* Cd$_{2}$Zn$_{4}$S$_{5}$Se (R3m): DFT-PBEsol bulk modulus 69 GPa
* Li4SrN2 (I41/amd): DFT-PBEsol volume 13.7 Å³ per atom
* YCuIn (P6$_{3}$/mmc): DFT-PBEsol (remark: without LO-TO splitting) highest zone-center phonon 193 cm⁻¹
* ordered AlAs$_{0.6}$Sb$_{0.4}$ (Imm2): DFT-r2SCAN lowest optical phonon at the zone centre (negative if imaginary) 63.03 cm⁻¹, mean lattice thermal conductivity at 300 K 37.76 W/(m K), mean lattice thermal conductivity at 300 K with a single isotope of each element 38.43 W/(m K)
* β-plumbic oxide (P4$_{2}$/mnm), +1% biaxial strain in the (110) plane: DFT-r2SCAN computed band gap 0.00 eV; vs experiment: unstrained PbO2 (β, P42/mnm): optical gap 1.7 eV
* Ti5Cr (Cmmm): DFT-PBEsol elastic Debye temperature 406.6 K
* MgZn$_{4}$Se$_{3}$Te$_{2}$ (Cm), +2% biaxial strain in the (001) plane: r2SCAN-L computed band gap 1.55 eV
* Sc2ZrTiAu8 (I4/mmm): DFT-PBEsol volume 17.6 Å³ per atom
* Hf$_{2}$SnSSe$_{5}$ (Cm), +1% uniaxial strain along [010]: HSE06+D3(BJ) computed band gap 0.40 eV
* Mg$_{3}$In (P6$_{3}$/mmc), on the lattice of Ti3In: DFT-HSE06 computed band gap 0.00 eV; vs experiment: unstrained Mg3In (AuCu3 type, Pm-3m): band gap 0 eV (a metal, no gap)
* LiO (dilithium peroxide) (P4$_{2}$/mnm): DD-RSH-CAM computed smallest direct gap 9.398 eV; vs experiment: LiO (P63/mmc): optical gap 3.0 eV (powder, 295 K, UV/Vis diffuse reflectance)
* Re7Os (P-6m2): PET-OMAD-S (machine-learned potential) volume 14.5 Å³ per atom
* Sr2CN2BrI (Cm): DFT-HSE06 computed band gap 5.09 eV
* MgSi (Cmcm): DFT-PBEsol electron-phonon coupling constant λ 0.536, electrons' mean free path at 300 K 8.606 nm
* CaZnOSe (P63mc), on the lattice of CaZnOS: TM computed band gap 2.55 eV
* MoSi2-type Au$_{2}$Al: DFT-r2SCAN lattice constant a 3.344 Å, lattice constant c 8.791 Å, density 14.22 g/cm³, mean distance to the nearest neighbour 2.735 Å, shortest distance from Al to its first shell of neighbours 2.735 Å, longest distance from Al to its first shell of neighbours 3.344 Å
* Ti$_{4}$Al$_{3}$ (P6/mmm): DFT-r2SCAN density of states within about 0.2 eV of the Fermi level 0.532 states/eV per atom
* ZrO (zirconium(II) oxide) (P4/nmm): PET-OMat-S (machine-learned potential) lowest optical phonon at the zone centre (negative if imaginary) 161.9 cm⁻¹
* MoIr$_{5}$ (Cmmm): DFT-PBEsol (remark: without LO-TO splitting) highest zone-center phonon 230 cm⁻¹
* MgMnNi2C (P4/mmm): PBEsol+SOC (remark: not the ground state) density of states within about 0.2 eV of the Fermi level 0.556 states/eV per atom, largest spin moment on one atom 1.631 μB, largest orbital moment on one atom, in size 0.036 μB
* TaPt (P4/mmm): DFT-PBEsol formation energy -0.67 eV per atom
* NiPd$_{2}$Zn (Fm$\bar{3}$m): DFT-HSE06 formation energy -0.40 eV per atom
* Rb$_{2}$MgI$_{3}$Cl (Immm): DFT-HSE06 computed band gap 4.19 eV
* Bi$_{2}$Si$_{2}$O$_{7}$ (C2/m), at 12 GPa: r2SCAN+D3(BJ) static dielectric constant 15.9
* GaAl$_{6}$P$_{3}$As$_{4}$ (C2/m): DFT-PBEsol bulk modulus 94 GPa
* GaPbIO$_{6}$ (P312), +1% biaxial strain in the (0001) plane: GW (G0W0 from HSE06) computed band gap 4.31 eV
* Mg3S2Se (R3m): DFT-PBEsol volume 23.7 Å³ per atom
* Cd$_{3}$SnTe$_{4}$ (I$\bar{4}$2m): DFT-PBEsol volume 36.8 Å³ per atom
* MgHg$_{3}$SeTe$_{3}$ (R3m), +0.8% biaxial strain in the (0001) plane: DFT-PBEsol volume 33.1 Å³ per atom
* LaBiO$_{2}$I$_{2}$ (P4mm): r2SCAN+rVV10 formation energy -2.24 eV per atom
* ordered PbSi$_{0.25}$Ge$_{0.75}$ (P3m1): DFT-HSE06 formation energy 0.30 eV per atom
* Ag$_{2}$HgGeS$_{2}$Te$_{2}$ (Fmm2): DFT-PBEsol volume 26.7 Å³ per atom